[r2SCAN+D3] vanadyl molybdate (P4/n) (remark: D3 may have made this false): formation energy = -2.3 eV atom⁻¹
[PBE0] FeGa3 (P42/mnm): calculated direct gap Eg^dir = 2.20 eV
[r²SCAN] iridium(III) sulfide (Pbcn): lattice parameter along the a axis = 8.501 Å, unit cell dimension c = 6.166 Å
[MACE-MPA-0 (a learned potential that was trained on PBE), at its own relaxed structure and not DFT's] C14 Laves phase TaFe₂: volume per atom = 13 Å³ per atom
[PBEsol] Pd₂TiIn (Fm-3m): formation energy = -0.6 eV atom⁻¹
[r2SCAN+D4] lithium thiogallate (Pna2₁): volume per atom = 20 Å³ per atom [measured: volume = 19.90 Å³/atom (diffraction)]
[PBE+U] Li₃NiCoMnO₆ (C2): lattice parameter along the a axis = 5.024 Å, unit-cell edge length b = 8.702 Å, unit cell dimension c = 5.075 Å, crystallographic angle β = 109.35 deg
[r2SCAN+D4] fluorite-type lanthanum dihydride (Fm-3m): lattice parameter along the a axis = 5.636 Å [measured: a = 5.646 Å (diffraction)]
[r2SCAN+U+rVV10 with independent particles and r2SCAN+U+rVV10's gap] FeBr2 (P-3m1), on the r2SCAN+U+rVV10 structure: high-frequency relative permittivity = 4.30
[PBE0] NaGe3P3 (Pmc21): lattice parameter along the a axis = 3.621 Å, unit-cell edge length b = 8.448 Å, unit cell dimension c = 10.456 Å [measured: a = 3.628, b = 8.407, c = 10.332 Å (93 K, diffraction, on the paper's own axes)]
[r²SCAN] Na₂Zn₃(SeO₃)₄ (C2/c): volume per atom = 14 Å³ per atom [measured: volume = 14.16 Å³/atom (293 K, diffraction)]
[RPBE] Ti5Si3 (P63/mcm): m_spin(Ti) = 0.00 μ_B
[r²SCAN] defect chalcopyrite HgGa2Se4 (I-4): formation energy = -0.6 eV atom⁻¹
[r2SCAN0] CsNbB₂O₆ (Pmn2₁): formation energy = -2.8 eV atom⁻¹
[HSEsol] phenacite-type lithium molybdate: calculated direct gap Eg^dir = 6.18 eV
[revTPSS] NaVSi2O6 (C2/c): formation energy = -2.6 eV atom⁻¹
[r2SCAN+rVV10] tetragonal Mn2Sb (P4/nmm): m_spin(Mn) = 4.19 μ_B [measured: ordered moment = 2.13 μB (Cu2Sb type, for Mn, M(I) site)]
[PBEsol] sodium chlorate (P2₁3): lattice parameter along the a axis = 6.577 Å [measured: a = 6.55 Å (NaClO3 type)]
[PBE+D3] L12 NbRh₃: elastic stiffness coefficient c33 = 436 GPa, elastic stiffness coefficient c44 = 202 GPa, elastic stiffness coefficient c66 = 202 GPa
[LAK] hexagonal La2O2S (P-3m1): formation energy = -3.5 eV atom⁻¹ [measured: formation enthalpy = -1724 kJ/mol (powder, average of compiled experimental values)]
[HSEsol] AgBiP2S6 (P-1): volume per atom = 22 Å³ per atom [measured: volume = 21.67 Å³/atom (293 K, diffraction)]
[PBEsol] BaLa2In2S7 (Pbam): formation energy = -1.6 eV atom⁻¹
[HSEsol] aragonite CaCO3 (Pnma): volume per atom = 11 Å³ per atom [measured: volume = 11.35 Å³/atom (diffraction)]
[LDA] galaxite (manganese aluminate): incompressibility = 209 GPa [measured: bulk modulus = 200 GPa (single crystal, Brillouin scattering)]
[HSE06+D3] Na₂Ta₄O₁₁ (R-3c): calculated E_gap = 5.2 eV [measured: band gap = 4.3 eV (powder)]
[r2SCANh] PrLuSe₃ (Cmcm): formation energy = -2.2 eV atom⁻¹
[PET-OMATPES (a learned potential that was trained on r2SCAN), at its own relaxed structure and not DFT's] FeSi-type OsSi (P213): formation energy = -0.4 eV atom⁻¹ [measured: formation enthalpy = -65.2 kJ/mol (298 K)]
[r2SCAN0] KAg₂PS₄ (I-42m), r²SCAN-relaxed geometry: calculated direct gap Eg^dir = 3.68 eV
[RPA] FeB-type hafnium monosilicide (Pnma), r²SCAN-relaxed geometry: E_coh = 6.15 eV atom⁻¹
[r2SCANh] chalcopyrite AgFeSe₂, r²SCAN-relaxed geometry: calculated direct gap Eg^dir = 1.70 eV
[revPBE] Ba₃Gd₂P₄S₁₆ (Pbcn): volume per atom = 28 Å³ per atom [measured: volume = 24.87 Å³/atom (293 K, diffraction)]
[SCAN] Cs₂ZnGe₃S₈ (P2₁/c) (remark: it relaxed far from the starting structure): lattice parameter along the a axis = 7.291 Å, unit-cell edge length b = 17.044 Å, unit cell dimension c = 15.441 Å, crystallographic angle β = 124.09 deg